Simulation summary

Compound	Space group	System	lab value	Method	Remark	Result
ordered Pt2Ge0.5Si0.5	P-6	-	-	WC	-	density of states within about 0.4 eV of the Fermi level 0.199 states/eV per atom
MgZnTe2	P3m1	+1.5% biaxial strain in the (11-20) plane	-	LAK	-	calculated band gap 1.77 eV
InCa	Pm-3m	-	-	r2SCAN	-	volume 28.4 Å³/atom
tin niobate (SnNb2O6)	R3	-	-	PBEsol	-	energy of formation -2.46 eV/atom
Sn3S4Se2	P3m1	+3.6% biaxial strain in the (0001) plane	-	PBE+D3(BJ)	-	volume 24.1 Å³/atom
orthorhombic zinc silicon nitride	-	-3% uniaxial strain along [010]	-	PBEsol	-	hole mass (harmonic mean over directions) 1.026 m_e; energy relative to the unstrained cell 8.871 meV/atom; uniaxial stress, positive in tension -9.135 GPa
FeAl3	Pm-3m	-2.4% biaxial strain in the (110) plane	-	rev-vdW-DF2	doubtful	volume 13.1 Å³/atom
lutetium orthotantalate (LuTaO4)	P-4m2	-	LuTaO4 (P2/c): volume = 11.92 Å³/atom (diffraction)	PBE	-	volume 11.5 Å³/atom